We ran GW (G0W0@PBEsol) on TiGeO4 [Cmmm, No. 65] (+1% equibiaxial strain in (100)) and found that its calculated band gap is 2.71 eV.
We ran HSE06@PBE on SiGe [Cm] (remark: doubtful: the step to a band edge, which was taken from another method's bands, may not hold here) and found that its calculated band gap is 0.81 eV. When Si0.5Ge0.5 (alloy, amorphous) is measured, the optical gap is 1.43 eV (film, hydrogenated a-Si,Ge:H, about 50 at.% Ge, magnetron sputtered, Tauc plot).
When Ga3NO3 [R-3m, No. 166] is calculated with HSE06@PBE, the calculated band gap is 3.05 eV.
We ran GW (G0W0@PBEsol) on Ca2SnGeF8 [P4mm] (at 4 GPa) and found that its calculated band gap is 5.39 eV.
When hafnium oxide (HfO2) [P42/nmc, No. 137] (uniaxial ε_[001] = +2.4%, ε⊥ = 0) is calculated with WC, the calculated band gap is 4.56 eV. As measured, unstrained HfO2 (monoclinic, P21/c) has a band gap of 6.0 eV (approximate).
We ran HSE06@PBE on La3YAl4O12 [Im-3m, No. 229] and found that its calculated band gap is 5.05 eV.
When Ba2PbTi3O9 [P-3m1] is calculated with r2SCAN+rVV10, the calculated band gap is 2.15 eV.
When Sn2PtS6 [P-3m1, No. 164] is calculated with HSE06@PBE, the calculated band gap is 1.35 eV.
When Mg2HgSe2S [Cmc21] is calculated with MS2, the calculated band gap is 2.00 eV.
When H2Mg2SiO5 [Imm2, No. 44] is calculated with HSE06@PBE, the calculated band gap is 6.19 eV.
We ran PBE on SnPbO2 [P4mm, No. 99] (-4.5% equibiaxial strain in (001)) (remark: doubtful: the gap is so narrow that the bands may be crossed or inverted) and found that its calculated band gap is 0.06 eV.
When InAlO3 [Imma, No. 74] (+1% equibiaxial strain in (010)) is calculated with PBE, the calculated band gap is 1.59 eV.
We ran HSE06@PBE on Sn2InTaO6 [P4/mmm, No. 123] and found that its calculated band gap is 2.73 eV.
We ran PBEsol on tetragonal SrSnO3 [I4/mcm] (+1.5% biaxial strain in the (100) plane) and found that its calculated band gap is 1.66 eV. Experimentally, unstrained SrSnO3 (Pnma) has a band gap of 4.16 eV.
We ran SCAN on Mn2Ag4GaSn [R-3m] and found that its calculated band gap is 0.00 eV.
When Li2CdSnS4 [Pmn21] (-1.5% biaxial strain in the (010) plane) is calculated with HSE06@PBE, the calculated band gap is 3.05 eV. Experimentally, unstrained Li2CdSnS4 (orthorhombic, Pmn21) has a band gap of 3.26 eV.
When YGa2N3 [P-3m1, No. 164] is calculated with HSE06, the calculated band gap is 2.26 eV.
When AlB7N8 [P-6m2] is calculated with HSE06@PBE, the calculated band gap is 5.12 eV.
When Sn2GeTe3 [P-3m1] (-1% biaxial strain in the (11-20) plane) is calculated with PBEsol, the calculated band gap is 0.00 eV.
When WReSe4 [P21/m, No. 11] is calculated with r2SCAN+rVV10, the calculated band gap is 0.00 eV.
We ran revPBE on cubic lead hafnate and found that its calculated band gap is 2.41 eV. Experiment gives PbHfO3 (perovskite, Pbam) a band gap of 3.4 eV (optical measurement).
When Y2InGaS6 [P-6m2, No. 187] is calculated with PBEsol, the calculated band gap is 0.28 eV.
We ran PBE+D3(BJ) on Zr2Sn2SSe7 [Cm, No. 8] (-4.5% equibiaxial strain in (100)) and found that its calculated band gap is 0.00 eV.
We ran revPBE on Li3NbAs2Cl2 [Fmm2, No. 42] (at 3 gigapascals) and found that its calculated band gap is 0.00 eV.
We ran AM05 on LaLuTaNbO8 [P2] (-2% biaxial strain in the (010) plane) and found that its calculated band gap is 3.43 eV.
We ran LDA on ScInSi2O7 [C2/c, No. 15] and found that its calculated band gap is 3.50 eV.
When Sc2GaAlO6 [P-6m2] is calculated with GW (G0W0@PBE), the calculated band gap is 5.36 eV.
We ran PBEsol+U on HfSi3O8 [C222, No. 21] and found that its calculated band gap is 4.70 eV.
We ran PBEsol on WTeMoO9 [P-3m1, No. 164] (P-3m1 atomic arrangement with 0% mixed pairs) and found that its calculated band gap is 1.13 eV.
When HfZrSn2S8 [Pm, No. 6] is calculated with r2SCAN+D3(BJ), the calculated band gap is 1.14 eV.
We ran r²SCAN on Be12Ni [I4/mmm] and found that its calculated band gap is 0.00 eV.
We ran r²SCAN on Th3B2C3 [P2/m, No. 10] and found that its calculated band gap is 0.00 eV.